{"formula": "K2Si2O5 (potassium disilicate)", "sg": "No. 88", "xc": "PBE+D3", "computed smallest direct gap [eV]": 4.630}
{"formula": "half-Heusler TaFeSb", "sg": "No. 216", "xc": "SevenNet-l3i5 (machine-learned potential)", "bulk modulus [GPa]": 179}
{"formula": "Si2CO6", "sg": "No. 5", "xc": "LDA", "computed band gap [eV]": 6.17}
{"formula": "Sn3S2Se4", "sg": "No. 12", "case": "+1.5% equibiaxial strain in (100)", "xc": "PBE+D3(BJ)", "longest distance from Sn to its first shell of neighbours [Å]": 2.734, "strain normal to the (100) plane [%]": -1.518}
{"formula": "RuCoNiSi6", "sg": "I4mm", "case": "at 6 GPa", "xc": "PBEsol", "density of states within about 0.2 eV of the Fermi level [states/eV per atom]": 0.341}
{"formula": "ReMoO6", "sg": "P21/m", "case": "on the lattice of WMoO6", "xc": "PBE", "density of states within about 0.4 eV of the Fermi level [states/eV per atom]": 0.225}
{"formula": "4H-SiC", "sg": "P63mc", "case": "+1.5% biaxial strain in the (0001) plane, other dimensions held", "xc": "PBE", "energy relative to the unstrained cell [meV/atom]": 8.349, "mean in-plane stress, positive in tension [GPa]": 8.289}
{"formula": "Nb", "sg": "Im-3m", "xc": "PBE", "bulk modulus [GPa]": 170, "experimental value": "bulk modulus = 170.7 GPa (bcc, 298 K)"}
{"formula": "Fe5Cu4Pt", "sg": "No. 123", "xc": "PBEsol", "volume [Å³/atom]": 11.8}
{"formula": "Rb4TiPtH12", "sg": "P-3m1", "xc": "PBEsol", "hole mass (harmonic mean over directions) [m_e]": 0.868}
{"formula": "LaIrSi3", "sg": "I4mm", "xc": "PBE", "volume [Å³/atom]": 18.3, "experimental value": "volume = 17.99 Å³/atom (diffraction)"}
{"formula": "TiSiO4 (titanium orthosilicate)", "sg": "No. 14", "xc": "PBEsol", "computed smallest direct gap [eV]": 1.453}
{"formula": "LiInO2 (lithium indium oxide)", "sg": "No. 129", "xc": "PBE+D3(BJ)", "lowest optical phonon at the zone centre (negative if imaginary) [cm⁻¹]": 59.65}
{"formula": "ordered Ge0.25Si0.75O2", "sg": "No. 143", "case": "pressurized to 1.5 GPa", "xc": "PBEsol", "mean electron effective mass [m_e]": 0.61}
{"formula": "LiCuBr2", "case": "2D sheet, +1% in-plane uniaxial strain perpendicular to the shortest lattice vector", "xc": "PW91", "computed smallest direct gap [eV]": 2.290}
{"formula": "marcasite-type RuAs2", "sg": "Pnnm", "case": "+1.5% uniaxial strain along [010]", "xc": "PBEsol", "volume [Å³/atom]": 16.7, "experimental value": "unstrained RuAs2 (Pnnm): volume = 16.61 Å³/atom (diffraction)"}
{"formula": "WVS2Se2", "sg": "P-6m2", "xc": "PBEsol", "net magnetic moment [μB/atom]": 0.11}
{"formula": "Mo3C2Si", "sg": "No. 194", "xc": "r2SCAN", "density of states within about 0.4 eV of the Fermi level [states/eV per atom]": 0.645}
{"formula": "tetragonal lead titanate", "case": "+1.5% [110] uniaxial strain", "xc": "GW (G0W0@LDA)", "computed band gap [eV]": 3.13}
{"formula": "B2 FeRh", "sg": "Pm-3m", "xc": "MACE-MPA-0 (machine-learned potential)", "volume [Å³/atom]": 13.7, "experimental value": "volume = 13.41 Å³/atom (diffraction)"}
{"formula": "CaMnSnO4", "sg": "No. 74", "case": "+3% [100] uniaxial strain", "xc": "rigid-ion Morse (force field)", "volume [Å³/atom]": 14.0}
{"formula": "rhombohedral lanthanum ferrite", "case": "pressurized to 6 GPa", "xc": "MS2", "net magnetic moment [μB/atom]": 0.00, "experimental value": "LaFeO3 (orthorhombic perovskite, Pnma) at ambient pressure: saturation moment per atom = 0.0088 μB (single crystal, in a saturating field, weak ferromagnetic moment of canted antiferromagnet)"}
{"formula": "NaAgNb2O6", "sg": "No. 146", "xc": "r2SCAN", "density [g/cm³]": 5.649, "mean distance to the nearest neighbour [Å]": 1.995, "lattice constant a [Å]": 5.515, "lattice constant c [Å]": 13.82, "mean distance from the Ag site to its 6 nearest neighbours [Å]": 2.557}
{"formula": "CdS", "sg": "P63mc", "case": "+1% biaxial strain in the (10-10) plane", "xc": "revPBE", "hole mass (harmonic mean over directions) [m_e]": 0.348, "experimental value": "unstrained CdS (phase not stated): hole mass = 0.8 m_e (weighted average)"}